Measurements on TiNb2O7 (alloy, C2/m) find a refractive index of 2.37 (at 589 nm, spectroscopic ellipsometry). HSE06, of the electrons alone, at long wavelengths gives titanium niobium oxide (TiNb2O7) [P1] a birefringence δ of 0.032 and a n of 2.166.
r2SCANh, of the electrons alone, at long wavelengths gives Ba1 Nb1 O6 Ta1 [P-3] a birefringence δ of 0.254 and a n of 1.913.
r2SCANh, of the electrons alone, at long wavelengths predicts that Ba1 S5 Se1 Sr1 Zr2 [Pmc21] has a birefringence δ of 0.081 and a n of 2.774.
r2SCANh, of the electrons alone, at long wavelengths predicts that Li1 Mo1 Nb1 O6 [Pbcn] has a birefringence δ of 0.247 and a n of 2.135.
r2SCAN, of the electrons alone, at long wavelengths gives Dy1 La1 O5 S2 Ti2 [Cmmm] a birefringence δ of 0.013 and a n of 2.494.
HSE06, on the structure from r2SCAN+U, of the electrons alone, at long wavelengths predicts that potassium ferrite (KFeO2) [Pna21] has a birefringence δ of 0.012 and a n of 1.861.
r2SCAN, of the electrons alone, at long wavelengths predicts that Bi1 Mg1 S4 Si1 [P4/nnc] has a birefringence δ of 0.117 and a n of 2.386.
r2SCAN, of the electrons alone, at long wavelengths predicts that Al3 H2 Li1 O6 [R3m] has a birefringence δ of 0.049 and a n of 1.699.